Calculated properties

r2SCAN meta-GGA predicts that Li₂PbCl₄ [C2/m] has a density of 3.310 g/cm³, a mean distance to the nearest neighbour of 2.431 Å, a lattice constant a of 13.22 Å, a lattice constant b of 4.259 Å, a lattice constant c of 6.665 Å and a β of the conventional cell of 104.0 °. AM05 gives BiSbO4 [I41/a] a volume of 13.5 Å³/atom. Measurements on BiSbO4 (C2/c) find a volume of 12.86 Å³/atom (293 K, diffraction). DFT (PBEsol) predicts that LiCaSeCl [R3m] (remark: doubtful) has a hole mass (harmonic mean over directions) of 2.398 m_e. r2SCAN+D3(BJ) predicts that SrCu4P2 [R-3m] has a density of states within about 0.2 eV of the Fermi level of 0.210 states/eV per atom. vdW-DF-cx gives InBSb₂ [P4̄m2] (+1% [100] uniaxial strain) a volume of 26.2 Å³/atom. HSE06 hybrid DFT gives Sc2Se3 [Pnma] a calculated band gap of 0.89 eV. Experimentally, Sc2Se3 (Fddd) has a band gap of 2.13 eV. LDA (VWN) gives Zn₂Sb [P6₃/mmc] (with the lattice vectors of Au₂Sb) a density of states within about 0.2 eV of the Fermi level of 0.427 states/eV per atom. DFT (PBEsol) gives SrO₂ [Cmcm] (with the lattice vectors of CaO₂) a lowest optical phonon at the zone centre (negative if imaginary) of -44.20 cm⁻¹. SevenNet-0 (machine-learned potential) predicts that NbTi₃Si₂Ge₂ [Pm] has a bulk modulus of 122 GPa. HSE06 hybrid DFT gives RuPt3 [Cmmm] a calculated band gap of 0.00 eV. DFT (PBEsol) gives Zr₄PtGa [I422] (remark: without LO-TO splitting) a highest zone-center phonon of 244 cm-1. DFT (PBEsol) predicts that NaLiZnTe₂ [P3m1] has a bulk modulus of 28 GPa.